ScBi2FeO6 (R3), +1% biaxial strain in the (0001) plane; PBE; calculated energy gap 1.05 eV
trigonal Pt3Ti2Se10 (P-3m1), biaxial ε∥ = +2.4%, (0001) plane; GFN1-xTB (tight binding); density of states N(E) averaged over approximately EF ± 0.4 eV 0.842 states/eV per atom; strain energy Es 5.398 meV per atom; direction-averaged in-plane stress σip (positive for tension) 2.052 GPa
monoclinic NiCo6W3Nb3 (Cm); PET-OMat-S (machine-learned potential); Hill shear modulus 106.0 GPa; VRH Young's modulus 274.6 GPa; Hill-averaged Poisson ratio 0.296; polycrystalline P-wave velocity 5.529 km s⁻¹; transverse wave speed cT in a polycrystalline solid 2.978 km s⁻¹; Debye temperature from elastic constants 417.9 K
cubic ordered Zn0.25Cd0.75Se (P-43m); PBEsol+D3(BJ); Hill shear modulus 17.36 GPa; VRH Young's modulus 47.56 GPa; elastic tensor component C11 74.09 GPa; elastic tensor component C12 54.24 GPa; elastic tensor component C44 25.25 GPa
Ge; PET-OMAD-S (machine-learned potential) (remark: without LO-TO splitting); highest Γ-point phonon frequency 284 cm⁻¹; vs measured: highest zone-centre phonon 300.7 cm⁻¹ (diamond, single crystal, 298 K, Raman scattering)
orthorhombic Nb4CN3 (Pmm2), under an applied pressure of 12 GPa; LDA; density of states N(E) averaged over approximately EF ± 0.2 eV 0.369 states/eV per atom
monoclinic VNbO5 (Cm), -3.6% biaxial (001) strain at constant perpendicular cell length; r²SCAN; average nearest-neighbor distance 1.737 Å; smallest first-neighbour distance of oxygen 1.580 Å; longest O bond length in the first coordination shell 2.151 Å
Sn7Si5 (C2); PBEsol; minimum optical phonon frequency ω_min at the Γ point (imaginary modes negative) 45.51 cm⁻¹
cubic BiPb2ScO6 (Fm-3m); PBE; ΔHf -1.55 eV atom⁻¹
Cu; GFN1-xTB (tight binding); Hill shear modulus 18.45 GPa; VRH Young's modulus 51.00 GPa; elastic tensor component C11 86.77 GPa; elastic tensor component C12 64.66 GPa; elastic tensor component C44 26.01 GPa; Hill-averaged Poisson ratio 0.382; vs measured: shear modulus 46 GPa (298 K, annealed), Young's modulus 125 GPa (fcc), C11 168.7 GPa (fcc, 300 K, resonant ultrasound spectroscopy), C12 122 GPa (fcc), C44 75.7 GPa (fcc), Poisson's ratio 0.35 (annealed)
trigonal Ga3ScO6 (P-3m1), at the lattice parameters of ScIn3O6; PBE; electron effective mass m* 0.19 m_0
tetragonal WSrO2Se (P4/mmm); PBEsol; density of states N(E) averaged over approximately EF ± 0.2 eV 0.546 states/eV per atom
tetragonal BiSnSbS4 (I-4m2), under an applied pressure of 2 GPa; HSE06; calculated energy gap 0.00 eV
WPtS4 (P-6m2); LDA (VWN); density of states N(E) averaged over approximately EF ± 0.2 eV 0.532 states/eV per atom
beta-VLi3O4, -1.6% [010] uniaxial strain; PBE; static dielectric constant κ 6.9; vs measured: unstrained VLi3O4 (Pmn21): static permittivity 6.65 (powder, microwave dielectric measurement)
ordered SnS0.5Se0.5, freestanding sheet, uniaxial Δa/a0 = +1.2%, with a the shortest lattice vector; PBE; strain energy Es 0.675 meV per atom; uniaxial stress (tension positive) 0.407 N/m
hexagonal NbTiN2 (P-6m2); PBE; minimum optical phonon frequency ω_min at the Γ point (imaginary modes negative) 189.8 cm⁻¹
monoclinic VHfO4 (Pc); PBEsol; ρ 7.829 g/cm³; average nearest-neighbor distance 1.896 Å; cell parameter a 4.884 Å; unit cell dimension b 4.852 Å; unit cell dimension c 5.287 Å; β (conventional cell) 96.49 degrees
tetragonal Pt3Fe3TaSc (P-4m2); PET-OMat-S (machine-learned potential); ΔHf -0.52 eV atom⁻¹
monoclinic SnHfSe2Te2 (Pm), biaxial ε∥ = +2.4%, (100) plane; rev-vdW-DF2; cell volume per atom 29.5 A^3/atom
tetragonal GaH2F (P4/mmm); PBE; minimum optical phonon frequency ω_min at the Γ point (imaginary modes negative) 93.05 cm⁻¹
Sn2SSe2Te (P3m1); PBE+D3(BJ); ΔHf -0.17 eV atom⁻¹
orthorhombic Nb2HfO6 (C222); PBE; ρ 3.569 g/cm³; average nearest-neighbor distance 1.914 Å; cell parameter a 5.764 Å; unit cell dimension b 10.66 Å; unit cell dimension c 6.972 Å; average distance from the Nb site to its 4 nearest neighbors 1.908 Å
tetragonal Ni3Pt3Fe2 (P4mm), -1% [001] uniaxial strain; PBEsol; cell volume per atom 12.5 A^3/atom
HgCdSSe (P3m1); MACE-MPA-0 (machine-learned potential); bulk modulus 43 GPa
elpasolite LaLiCs2Br6; r²SCAN; calculated smallest valence-to-conduction band gap at the same k-point 4.382 eV
hexagonal graphite (C); rVV10; bulk modulus 156 GPa; vs measured: bulk modulus 35.8 GPa (graphite, single crystal, 298 K, Reuss value from single-crystal elastic constants)
YSc4In3N8 (Pm), +2% biaxial strain in the (001) plane; MACE-MPA-0 (machine-learned potential); strain energy Es 11.32 meV per atom; direction-averaged in-plane stress σip (positive for tension) 7.017 GPa
rutile GeO2 (P4_2/mnm), ε = +1.6% along [100], all other strain components zero; PET-MAD-S 1.6 (machine-learned potential); strain energy Es 2.281 meV per atom; uniaxial stress (tension positive) 4.815 GPa
orthorhombic InSrGe (Pnma), ε = +3% along [100], all other strain components zero; PBEsol; average nearest-neighbor distance 2.970 Å; smallest first-neighbour distance of strontium 3.275 Å; longest Sr bond length in the first coordination shell 3.778 Å
trigonal VNb4TiN6 (P3m1); PBE (remark: doubtful: it includes the strain energy of another functional's geometry); ΔHf -1.09 eV atom⁻¹
Bi2CoAlO6 (Pmm2), -2.4% biaxial strain in the (001) plane; rev-vdW-DF2 (remark: not the ground state); highest spin moment of any atom 2.811 μ_B; strain energy Es 12.67 meV per atom; direction-averaged in-plane stress σip (positive for tension) -6.680 GPa